Calculated properties

AlGaO3 (No. 160) was studied in rev-vdW-DF2, where its lattice constant a equals 3.029 Å, its lattice constant c equals 19.52 Å, its density equals 4.649 g/cm³, its mean distance to the nearest neighbour equals 1.861 Å, its shortest distance from Al to its first shell of neighbours equals 1.894 Å and its longest distance from Al to its first shell of neighbours equals 2.095 Å. Within PET-OMat-S (machine-learned potential), Ga3AlAs2Bi2 (No. 25) is found to have a volume of 28.5 Å³ per atom. SnHf2Se4Te2 (No. 12) was studied in DFT-LDA (remark: doubtful: it includes the strain energy of another functional's geometry), where its energy of formation equals -0.75 eV per atom. WTiVSi6 (No. 3) (at the lattice parameters of ZrTiWSi6) was studied in GGA-PBEsol, where its resistivity at 300 K equals 52.8 μΩ cm. CB4Cl6O (R3m) (at 1.5 GPa) was studied in PET-OMat-S+D3(BJ) (machine-learned potential), where its volume equals 19.3 Å³ per atom. When CB4Cl6O (R3m) at ambient pressure is measured, the volume is 22.69 Å³/atom (292 K, diffraction). In2Ga3BAs6 (Pmm2) was studied in HSE, where its calculated smallest direct gap equals 0.710 eV and its hole mass (harmonic mean over directions) equals 0.134 m_e. Within r²SCAN, MgAgPdZn (F-43m) is found to have a volume of 15.6 Å³ per atom. Within GGA-PBEsol, ordered ZnS0.25Se0.75 (No. 8) (remark: without LO-TO splitting) is found to have a top optical phonon of 294 cm⁻¹. AlMnTe (No. 216) (at the lattice parameters of MnRhTe) was studied in r²SCAN, where its net moment equals 1.13 μB per atom. Within r²SCAN, HfAg3KSe4 (No. 215) is found to have a volume of 30.2 Å³ per atom. AlB2AsPSb (No. 8) was studied in r²SCAN, where its hole mass (harmonic mean over directions) equals 0.270 m_e, its highest zone-centre vibration of the computed cell equals 680.5 cm⁻¹ and its energy of mixing from AlB2P2Sb and AlB2As2Sb in the P3m1 structure equals 0.844 meV/atom. TlLiS (No. 129) was studied in HSE (remark: doubtful), where its hole mass (harmonic mean over directions) equals 0.754 m_e. BeZnI3Br (P1) was studied in HISS+SOC (remark: doubtful: it includes the strain energy of another functional's geometry), where its energy of mixing from BeZnI4 and BeZnBr4 in the I222 structure equals 1.027 meV/atom. Within GGA-PBEsol, BiRh4Mn4Sb3 (No. 215) is found to have a density of states within about 0.4 eV of the Fermi level of 0.647 states/eV per atom, a spin polarisation near the Fermi level of 15.81 %, a shear modulus (Hill average) of 32.40 GPa, a Young's modulus (Hill average) of 89.50 GPa, a highest zone-centre vibration of the computed cell of 224.9 cm⁻¹ and a largest spin moment on one atom of 3.557 μB. Within r2SCAN+rVV10, Co2AlSi2 (P-3m1) is found to have a density of states within about 0.2 eV of the Fermi level of 0.284 states/eV per atom. Within MACE-MPA-0 (machine-learned potential), PNO (No. 145) is found to have a volume of 11.8 Å³ per atom. Within GGA-PBEsol, AgCs3Br4 (No. 221) is found to have a bulk modulus of 16 GPa. ordered Sr0.5Ca0.5S (No. 166) was studied in LDA (VWN), where its mean electron mass equals 0.41 electron masses. Within GGA-PBEsol, Al2Cu3ScO6 (No. 164) is found to have a mean electron mass of 0.64 electron masses. Within HSE, Sc3Co2Ga (P4/mmm) is found to have a lowest optical phonon at the zone centre (negative if imaginary) of 117.3 cm⁻¹. Within GGA-PBEsol, MoTaCN (No. 31) is found to have a lowest optical phonon at the zone centre (negative if imaginary) of 138.6 cm⁻¹, an electron-phonon coupling constant λ of 0.571 and an electrons' mean free path at 300 K of 3.993 nm. PtNiGe (No. 216) was studied in MS1, where its density of states within about 0.2 eV of the Fermi level equals 0.554 states/eV per atom and its mean Fermi velocity equals 4.907 10⁵ m/s. Within r2SCAN+SOC, kesterite SnZnAg2Te4 ((001)-plane biaxial strain: +2.25%) is found to have a calculated band gap of 0.20 eV. NbTaHfSi6 (No. 3) was studied in r²SCAN, where its resistivity at 300 K equals 15.6 μΩ cm.